Computed values

compound  space group  system  method  remark  result  lab value
GeBi2I2  R-3m  +2.4% biaxial strain in the (0001) plane  r2SCAN+rVV10  doubtful  DOS within ~0.2 eV of E_F 0.036 states/eV per atom  -
TiO2  Fd-3m  -  DFT (LDA)  -  cell volume per atom 24 Å^3/atom  TiO2 (P42/mnm): volume 10.41 Å³/atom (diffraction)
CoCu2Ti  P4mm  (001) plane strained biaxially by +1%  EAM (force field)  doubtful: it relaxed to a cell whose proportions differ from the given one's by over 8%  strain energy 0.544 meV atom⁻¹; average in-plane normal stress (+ tensile, − compressive) 0.685 GPa  -
MgO2Zn  R-3m  -  DFT-PBE  -  electron effective mass 0.27 m_0  -